Q: What does r2SCAN give for Lu2W3O12 (R-3c) (remark: without LO-TO splitting)?
A: The highest phonon wavenumber at q = 0 (without LO–TO splitting) is 1022 cm^-1.

Task: estimate the r2SCAN result for a (11-20)-oriented Mn3Co3Ge2As surface (P-62m).
Answer: surface energy 1.59 J/m2

Task: estimate the the Boltzmann equation for a metal (on r2SCAN's electron-phonon coupling, with PBEsol's spin-orbit correction) result for Hf2CN (R-3m) (spin-orbit: if heavy).
Answer: phonon-limited electrical resistivity at room temperature 11.19 uOhm cm, ρph(300 K) along the best-conducting direction (r2SCAN, SOC-corrected where applicable) 10.85 uOhm cm, resistivity anisotropy ρ_max/ρ_min (r2SCAN, with any spin-orbit correction) 1.10, electron mean free path λ at room temperature (r2SCAN, with any SOC correction) 9.7 nm, Drude momentum relaxation time of electrons at room temperature in r2SCAN, with any spin-orbit coupling correction included 9.1 fs and r2SCAN resistivity of a square wire of width 8 nm at room temperature, including any spin-orbit correction 24.8 uOhm cm

Q: What does DD-r2SCANH with spin-orbit coupling give for RbBaSnNbO6 (P63mc)?
A: The difference between the lowest direct and fundamental band gaps (E_dir − Eg) in DD-r2SCANH is 0.00 eV.

Task: estimate the r2SCAN result for ZnBe3Se4 (P63mc).
Answer: atomic volume 18.5 Å³/atom

Task: estimate the r2SCAN+rVV10 result for WSeS (P-3m1).
Answer: net magnetic moment μ 0.00 μB per atom

Q: What does Boltzmann transport at a constant relaxation time (r2SCAN's bands fitted to HSE06's, with spin-orbit coupling) give for CaAl2Si2-type BaCd2As2 (temperature: 300, bands: hse06, doping: 19)?
A: The CRTA Seebeck coefficient α at room temperature for 10¹⁹ cm⁻³ electron doping is -159 uV/K, the m*_cond (10¹⁹ electrons/cm³, 300 K) is 0.13 m₀, the Fermi surface complexity factor at an electron concentration of 10¹⁹ cm⁻³ and 300 K is 3.7, the power factor S²σ at optimal electron doping at room temperature for a relaxation time of 10 fs is 5.9 μW/(cm K²), the maximum n-type power factor along the best axis at room temperature (τ = 10 fs) is 9.1 μW/(cm K²) and the n-type power factor anisotropy at room temperature (best-axis peak over worst-axis value at the same doping) is 234.7.

Q: What does r2SCAN give for GdFeNi2 (Cm)?
A: The maximum local moment m_max is 7.26 Bohr magnetons, the magnetisation μ0M is 0.83 T, the absolute spin polarisation at the Fermi level is 55 % and the E(lowest non-FM order) − E(FM) is -75 meV per magnetic atom.

Task: estimate the r2SCAN result for LuTi2B4C (R-3m).
Answer: r2SCAN resistivity of a square wire of width 8 nm at room temperature 25.0 uOhm cm

Q: What does r2SCAN give for AlC6As (P63mc)?
A: The net magnetic moment μ is 0.00 μB per atom.

Task: estimate the r2SCAN result for a (100)-oriented VTc4Si3 surface (I4/mcm).
Answer: surface energy 2.14 J/m2

Q: What does r2SCAN give for La3Cu3BiSb3 (C2)?
A: The BTE-calculated LTC along the a axis at room temperature using r2SCAN is 2.21 W/m-K, the κph(300 K) parallel to b from the Peierls–Boltzmann equation at the r²SCAN level is 2.10 W/m-K, the κL,c(300 K) from DFT (r2SCAN) + phonon BTE is 2.20 W/m-K, the mean free path above which phonons carry half of the heat at room temperature (Boltzmann transport, r²SCAN) is 31.3 nm, the mean κ_lat at room temperature with no phonon–isotope scattering (r2SCAN phonon BTE) is 2.19 W/m-K and the four-phonon contribution to the total scattering rate of heat-carrying phonons at room temperature (BTE, r2SCAN) is 5.5 %.

Task: estimate the Boltzmann equation in PET-MAD, on a structure that the potential relaxed and DFT didn't result for Tl2Ag4La2Y2Te9 (C2/m) (temperature: 300).
Answer: phonon ⟨Γ/ω⟩ at room temperature (MLIP, BTE) 8.22 %

Q: What does r2SCAN give for Mn2FeCo3AlSi (Pmm2)?
A: The formation enthalpy is -0.34 eV per atom.

Task: estimate the Boltzmann equation in PBEsol result for rhombohedral AlF3 (temperature: 300).
Answer: mean κL at room temperature (BTE, PBEsol) 16.74 W/m-K, lattice thermal conductivity along the least conductive direction at room temperature (BTE, PBEsol) 15.24 W/m-K, κL,max/κL,min at room temperature from the PBEsol phonon BTE 1.29, mean relative phonon linewidth at room temperature (BTE, PBEsol) 1.29 % and fraction of lattice thermal conductivity due to wave-like tunneling at room temperature from the Boltzmann transport equation with PBEsol 3.53 %
Measurements on AlF3 (phase not stated) find a thermal conductivity of 0.31 W/(m K) (cross-plane, 0.194-0.544 um film on sapphire).

Task: estimate the r2SCAN result for wurtzite CdTe.
Answer: calculated E_gap 1.21 eV
Experiment gives CdTe (wurtzite, P63mc) a band gap of 1.53 eV (nanostructure, micro-photoluminescence).